Calculated properties

At the r2SCAN level, CaTa2O4 (Pbcm) shows a shear modulus of 76 GPa and a Young's modulus of 199 GPa. According to r2SCAN, Al2Si7C7N2 (Cmc21) has a shear modulus of 182 GPa and a Young's modulus of 430 GPa. At the r2SCAN level, NiPtPb2 (P-3m1) shows a shear modulus of 40 GPa and a Young's modulus of 105 GPa. At the r2SCAN level, W5PtC4 (P-6m2) shows a shear modulus of 201 GPa and a Young's modulus of 510 GPa. According to r2SCAN, RbNaAl2(CN2)4 (P4122) has a shear modulus of 9 GPa and a Young's modulus of 24 GPa. At the r²SCAN+rVV10 level, cesium auride (P63/mmc) shows a shear modulus of 9 GPa and a Young's modulus of 23 GPa. In experiments on Gd2O3 (C2/m), the shear modulus is 58.8 GPa (polycrystal, room-temperature moduli extrapolated linearly to zero porosity) and the Young's modulus is 150.3 GPa (polycrystal, room-temperature moduli extrapolated linearly to zero porosity). According to r2SCAN, hexagonal gadolinium oxide (P-3m1) has a shear modulus of 50 GPa and a Young's modulus of 135 GPa. According to r2SCAN, Lu2Th3Sn3B (P63/mcm) has a shear modulus of 50 GPa and a Young's modulus of 124 GPa. At the r²SCAN+U level, Ca2FeNbO6 (R3) shows a shear modulus of 78 GPa and a Young's modulus of 199 GPa. According to r²SCAN+rVV10, AlGe8As (R3m) has a shear modulus of 52 GPa and a Young's modulus of 127 GPa. According to r²SCAN+U, Co7O8 (P1) has a shear modulus of 30 GPa and a Young's modulus of 81 GPa. At the r2SCAN level, gallium arsenate (P21/c) shows a shear modulus of 132 GPa and a Young's modulus of 329 GPa. At the r2SCAN level, YCu3S3 (R-3) shows a shear modulus of 38 GPa and a Young's modulus of 100 GPa. According to r2SCAN, Re8CuAl5 (P4mm) has a shear modulus of 144 GPa and a Young's modulus of 364 GPa. At the PBEsol level, A15 Ta3Sb shows a shear modulus of 92 GPa and a Young's modulus of 240 GPa. At the r²SCAN+U level, Sr2WO5 (P212121) shows a shear modulus of 51 GPa and a Young's modulus of 131 GPa. According to r2SCAN, In5S7 (C2/m) has a shear modulus of 23 GPa and a Young's modulus of 58 GPa. At the r²SCAN+rVV10 level, Mg3VS4 (P63/mmc) shows a shear modulus of 55 GPa and a Young's modulus of 136 GPa. At the r2SCAN level, TiNbGe4 (F222) shows a shear modulus of 96 GPa and a Young's modulus of 233 GPa. According to r²SCAN+rVV10, MgAl3NOF12 (Pmm2) has a shear modulus of 58 GPa and a Young's modulus of 147 GPa. At the r2SCAN level, MgGa2GeN4 (Cmc21) shows a shear modulus of 101 GPa and a Young's modulus of 255 GPa. At the r2SCAN level, Ti13Co2 (P-1) shows a shear modulus of 38 GPa and a Young's modulus of 104 GPa. According to r2SCAN, MgCu6Zn5 (C2/m) has a shear modulus of 43 GPa and a Young's modulus of 115 GPa. At the r²SCAN+U level, Ni2CrVO6 (R3) shows a shear modulus of 88 GPa and a Young's modulus of 228 GPa. According to r2SCAN, K14TlY10Sc5S30 (C2/m) has a shear modulus of 32 GPa and a Young's modulus of 78 GPa. According to PBEsol, NaLaAl4Si4 (P-3m1) has a shear modulus of 32 GPa and a Young's modulus of 80 GPa. According to r2SCAN, SmLuO2(O2) (Cm) has a shear modulus of 51 GPa and a Young's modulus of 139 GPa. According to r2SCAN, ErHPo (P-6m2) has a shear modulus of 51 GPa and a Young's modulus of 123 GPa. At the PBEsol level, MgZr3N4 (P63/mmc) shows a shear modulus of 152 GPa and a Young's modulus of 372 GPa. At the r2SCAN level, La4BiO4I (Cmmm) shows a shear modulus of 32 GPa and a Young's modulus of 83 GPa. According to r2SCAN, In2GaS4 (Fd-3m) has a shear modulus of 21 GPa and a Young's modulus of 57 GPa. According to r²SCAN+U, Ba2CuWO6 (C2/m) has a shear modulus of 43 GPa and a Young's modulus of 114 GPa.